Calculated properties

[r²SCAN] Mo2Si in P6_222, No. 180: net moment = 0.00 μB/atom
[r2SCANh] Bi3O7Ta in Cmcm, No. 63: energy of formation = -1.84 eV/atom
[r²SCAN] BrSZr in F-43m, No. 216: density = 4.35 g/cm³, cohesive energy = 5.02 eV/atom
[PBEsol] AlSiCN in P3m1: bulk modulus = 209 GPa
[rev-vdW-DF2] CaN2O2Zr2 in Cmc2_1, No. 36: density = 5.24 g/cm³
[r2SCAN+U] AlAsMnO6 in P312, No. 149: energy of formation = -2.07 eV/atom
[r2SCANh] PrNdW2N6 in Pc (remark: 4f levels left out): calculated band gap = 1.85 eV
[G₀W₀@r2SCAN, with r2SCAN's spin-orbit correction] K2Sn2O3 in I213, wavelength: 580, thickness: 600, diameter: 10, bias: 0.5, gap: G0W0, bands: semilocal: calculated band gap in the photodiode = 2.37 eV
[r²SCAN] C3ScZr2 in C2/m, No. 12: net moment = 0.00 μB/atom
[PBEsol] NbO6Ta2Y in Cmcm, No. 63: shear modulus = 114 GPa, Young's modulus = 282 GPa
[r2SCAN+rVV10] Bi2La in P2_1/c, No. 14: net moment = 0.00 μB/atom
[HSE06] GaNaTe3 in Pnma, No. 62: calculated band gap = 1.39 eV
[derived from AMSET without the carriers' screening of phonons (r2SCAN's bands fitted to HSE06's, with spin-orbit coupling), and from the phonons' Boltzmann equation (r2SCAN+rVV10)] HgTe4 in P3_121, No. 152, temperature: 300: peak figure of merit with electrons at 300 K for the calculated lattice = 0.32
[r2SCAN's bands fitted to HSE06's (with spin-orbit coupling)] ordered CuGaTe1.5Se0.5 in C2, No. 5: band gap of the bands used, in HSE06 with spin-orbit coupling = 1.18 eV
[r2SCAN+rVV10] EuO8P2Sr2 in R-3m, No. 166: density = 5.25 g/cm³, energy above competing phases = 10 meV/atom, cohesive energy = 5.96 eV/atom
[r2SCAN+rVV10] C7H12 in P-1, No. 2, (120) surface: surface energy = 0.10 J/m2
[HSE06] ordered Mg0.25Zn1.75PdO3 in P-4m2, No. 115: calculated least direct gap = 1.86 eV
[r²SCAN] Nb2O7Sr2 in Ima2, No. 46 (remark: without LO-TO splitting): top optical phonon = 867 cm-1; vs expt.: Nb2O7Sr2 (Cmc21): highest zone-centre phonon 864.9 cm⁻¹ (300 K, Raman scattering)
[PBEsol] NiPbTi in P-4m2, No. 115, (110) surface, nonmagnetic calculation: surface energy = 1.67 J/m2
[the Boltzmann equation for a metal (on r2SCAN's electron-phonon coupling, with PBEsol's spin-orbit correction)] AsPt6SbTe2 in R3m, No. 160, spin-orbit: if heavy: phonon-limited resistivity at 300 K in r2SCAN, with any correction for spin-orbit coupling = 23.37 μΩ cm, phonon-limited resistivity at 300 K along the best direction = 16.59 μΩ cm, ratio of the highest to the lowest resistivity by direction = 7.71, mean free path of electrons at 300 K in r2SCAN, with any correction for spin-orbit coupling = 7.9 nm, Drude lifetime of the electrons at 300 K in r2SCAN, with any correction for spin-orbit coupling = 12.2 fs, resistivity at 300 K of a square wire 8 nm wide in r2SCAN, with any correction for spin-orbit coupling = 28.2 μΩ cm
[r²SCAN] Al3CuRb2Te6 in C2/c, No. 15, temperature: 300: lattice thermal conductivity along c at 300 K by the Boltzmann equation in r2SCAN = 0.30 W/(m K)
[isotropic Eliashberg theory in r2SCAN] C3Ti2V2 in Cmmm, No. 65: superconducting temperature by isotropic Eliashberg theory in r2SCAN = 0.0 K
[r²SCAN] Ba4LaO5 in I4, (101) surface: surface energy = 0.50 J/m2
[r²SCAN] Nb5Se4 in I4/m, No. 87, (120) surface (remark: perhaps lowered by a distortion): surface energy = 0.73 J/m2
[r²SCAN] LiMgN4TbW in Pc, No. 7 (remark: without LO-TO splitting): top optical phonon = 907 cm-1
[r²SCAN] NiAs-type TeV in P6_3/mmc, No. 194: density = 6.42 g/cm³
[r²SCAN] AgAlAs4Ge2 in I-4, No. 82: volume = 23.5 Å³/atom
[Boltzmann equation in r2SCAN+rVV10] Ba2OP2Sr2 in I4/mmm, No. 139: share of the lattice thermal conductivity that is tunnelling between modes at 300 K by the Boltzmann equation in r2SCAN = 9.45 %, ratio of the best direction's lattice thermal conductivity to the worst's at 300 K by the Boltzmann equation in r2SCAN = 1.13, lattice thermal conductivity in its worst direction at 300 K by the Boltzmann equation in r2SCAN = 1.84 W/(m K), mean width of the phonons, as a share of their frequency, at 300 K by the Boltzmann equation in r2SCAN = 5.50 %, mean lattice thermal conductivity in r2SCAN with dispersion forces at 300 K = 2 W/(m K)
[HSE06 with spin-orbit coupling] SbSe in P-3m1, No. 164: band gap by HSE06 with spin-orbit coupling = 0.00 eV, inversion energy by HSE06 (negative if inverted) = -0.30 eV, topological band gap by HSE06 = 0.00 eV
[r²SCAN] ScIr3B in Pbam: shear modulus = 143 GPa, Young's modulus = 365 GPa
[r²SCAN] Tl2Ag2HgZn3As4Se12 in P1, (111) surface: surface energy = 0.25 J/m2
[r2SCAN+rVV10] O2SnZn in Pca2_1, No. 29: density = 5.69 g/cm³, energy above competing phases = 31 meV/atom, cohesive energy = 4.21 eV/atom